Calculated properties

zirconium cobalt hydride (Cmcm, No. 63), wavelength: 633, thickness: 10 by r2SCAN, for the best-conducting or the mean polarisation (remark: above a zero of ε1 at 0.38 eV that is too damped to count) → lowest plasmon energy for the electric field along the most conductive direction or averaged over directions 19.35 eV
CaGd2Te4 (P2/m, No. 10) by r2SCAN+rVV10 → V/N 34.7 Å^3/atom
AlSi3C3N (Pm, No. 6), (010) surface by r²SCAN → E_surf 2.86 J m-2
BiMoO4 (P2_1/c, No. 14) by r²SCAN → V/N 13.8 Å^3/atom
calcium metatantalate (Pnma, No. 62) by an optimally tuned hybrid with spin-orbit coupling → calculated band gap 5.70 eV; vs experiment: CaTa2O6 (phase not stated): band gap 4.0 eV
ScNb3C4 (Cmmm, No. 65) by r²SCAN → a* − b* 3.1
AgMgGaSe3 (Cm, No. 8) by r²SCAN → crystal density 4.78 g/cc, signed distance to the hull of all other phases (positive above) 29 meV/atom, energy of cohesion 3.32 eV atom⁻¹
AlB2-type tantalum diboride by optB86b-vdW → V/N 9.2 Å^3/atom; vs experiment: volume 8.98 Å³/atom (diffraction)
InTa2Se4 (Imm2, No. 44) by r2SCAN+rVV10 → modulus of rigidity (G) 27 GPa, tensile modulus 69 GPa
Ag2AlBSe4 (I-4, No. 82) by r²SCAN → bulk modulus 68 GPa
BaIn2Ge2 (P-3m1, No. 164) by r2SCAN+rVV10 → crystal density 6.07 g/cc, signed distance to the hull of all other phases (positive above) 0 meV/atom, energy of cohesion 3.58 eV atom⁻¹, DOS(EF) 0.07 per eV per atom
nickel tellurite (R-3, No. 148) by HSE06+D3 (remark: relaxed again to a c axis 7% shorter than its try's) → position of the strongest Raman peak (HSE06) 800 1/cm, HSE06-calculated scattering efficiency S of the strongest Raman band above 50 cm⁻¹ 819.9 10⁻⁹ per cm and steradian, total Raman scattering efficiency above 50 cm⁻¹ (HSE06, LO modes excluded) 1388.4 10⁻⁹ per cm and steradian, area of the dominant Raman line normalised to that of the whole spectrum, from the HSE06 hybrid functional 59 %, highest Γ-point phonon frequency without LO–TO splitting (HSE06) 800 1/cm
Ru2B3 (P6_3/mmc, No. 194), (10-12) surface by r²SCAN → E_surf 2.90 J m-2
Cs2LiNbS4 (Fddd, No. 70) by HSE → calculated band gap 3.31 eV
ZrTi3N4 (Cmmm, No. 65), (010) surface by GGA-PBEsol → E_surf 1.51 J m-2
Th2SbN2 (I4/mmm, No. 139) by r2SCAN+rVV10 → ΔHf -1.77 eV atom⁻¹
Y3Pt4Ge6 (P2_1/m, No. 11), (20-1) surface by r²SCAN → work function φ 4.14 eV
Ba4Zr3S10 (P2_1/c, No. 14) by r2SCAN+rVV10 → calculated band gap 1.07 eV
CBTS (P3_121, No. 152) by DD-RSH-CAM with spin-orbit coupling → calculated band gap 2.23 eV; vs experiment: band gap 1.96 eV (powder, 295 K, diffuse reflectance)
GeTe2 (P-3m1) by optB86b-vdW → crystal density 6.56 g/cc, signed distance to the hull of all other phases (positive above) 78 meV/atom, DOS(EF) 0.59 per eV per atom
Mg3ZnSe4 (P-43m) by first-order quasi-harmonic phonons in HSE06 (with r2SCAN's k-mesh correction) → vibrationally corrected HSE06 volume V at T = 300 K 25.77 Å^3/atom, fraction of the positive contribution to thermal expansion canceled by modes with negative Grüneisen parameters at 300 K (HSE06) 29 %
orthorhombic LaYO3 (Pnma) by r²SCAN → bulk modulus 144 GPa
YAgTe2 (P-42_1m, No. 113) by derived from AMSET without the carriers' screening of phonons (r2SCAN's bands fitted to HSE06's, with spin-orbit coupling), and from the phonons' Boltzmann equation (r2SCAN+rVV10) → peak n-type ZT at 900 K with the lattice thermal conductivity scaled from 300 K 1.66
MgZn3Te4 (I-42m), (110) surface by r²SCAN → E_surf 0.33 J m-2